DFT results

1. GdC6 [R-3m]: r2SCAN meta-GGA formation energy -0.04 eV/atom
2. CrVI2Cl2 [C2/c]: r2SCAN+U+rVV10 formation energy -1.05 eV/atom
3. KC2N3 [Cm]: r2SCAN+rVV10 formation energy -0.28 eV/atom
4. FeO [P-1]: r2SCAN+U formation energy -1.25 eV/atom [measured: FeO (wüstite, Fm-3m): formation enthalpy -272 kJ/mol (298.15 K, actual composition about Fe0.95O)]
5. Mn2SeS [P4mm]: r2SCAN meta-GGA formation energy -0.96 eV/atom
6. CdCaBaP2 [Cmc2_1]: HSE06 hybrid DFT formation energy -1.05 eV/atom
7. Co2Na5F12 [R3]: r2SCAN+U formation energy -2.54 eV/atom
8. TaAgF9 [P1]: r2SCAN+rVV10 formation energy -2.27 eV/atom
9. AlInFe6H2 [Fm-3m]: r2SCAN meta-GGA formation energy -0.01 eV/atom
10. ScMnBa2O5 [Pbam]: r2SCAN+U formation energy -3.02 eV/atom
11. Mn3(CO3)2Br2 [P-3]: GGA-PBE formation energy -1.18 eV/atom
12. MoTaTi [I4mm]: r2SCAN meta-GGA formation energy -0.07 eV/atom
13. PdTi6Sb [P6_3/mmc]: r2SCAN meta-GGA formation energy -0.34 eV/atom
14. Ni2Rb7F11 [I4/mmm]: r2SCAN+U formation energy -2.78 eV/atom
15. LaCoO3 [P-1]: r2SCAN meta-GGA formation energy -2.56 eV/atom [measured: LaCoO3 (R-3c): formation enthalpy -1232 kJ/mol (powder, 298.15 K, acid solution calorimetry)]
16. Al2V5B4 [Immm]: r2SCAN meta-GGA formation energy -0.68 eV/atom
17. Cs2NaBiI6 [Fm-3m]: r2SCAN+rVV10 formation energy -1.22 eV/atom
18. Te7SCl2 [P1]: r2SCAN+D4 formation energy -0.13 eV/atom
19. V4Mn3Cs4O15 [R3]: r2SCAN+U formation energy -2.34 eV/atom
20. MnSr2O3Cl [P4/nmm]: r2SCAN+U formation energy -2.74 eV/atom
21. Y2Fe3Ir [P63/mmc]: GGA-PBE formation energy -0.31 eV/atom
22. VTl2RbS4 [I-42m]: GGA-PBE formation energy -0.81 eV/atom
23. Au2LiNaP2 [P-3m1]: GGA-PBE formation energy -0.33 eV/atom
24. SnHg2F6 [R-3]: HSE06 hybrid DFT formation energy -1.97 eV/atom
25. Pt3Sr7 [P6_3mc]: GGA-PBE formation energy -0.61 eV/atom
26. Ba2UO10P2 [C2/m]: GGA-PBE formation energy -2.87 eV/atom
27. V2FeAg2RbO8 [P-3]: r2SCAN meta-GGA formation energy -1.91 eV/atom
28. Fe3O2F5 [P-1]: r2SCAN+U formation energy -2.30 eV/atom
29. Cu2S (dicopper sulfide) [Cmcm]: r2SCAN+rVV10 formation energy -0.19 eV/atom [measured: Cu2S (phase not stated): formation enthalpy -19.5 kcal/mol (298 K)]
30. FeBeLi4N4 [I222]: r2SCAN meta-GGA formation energy -0.52 eV/atom
31. K4Te3 [P4/mmm]: r2SCAN+rVV10 formation energy -0.97 eV/atom
32. Al3PdY3Si2 [P-62m]: r2SCAN meta-GGA formation energy -0.85 eV/atom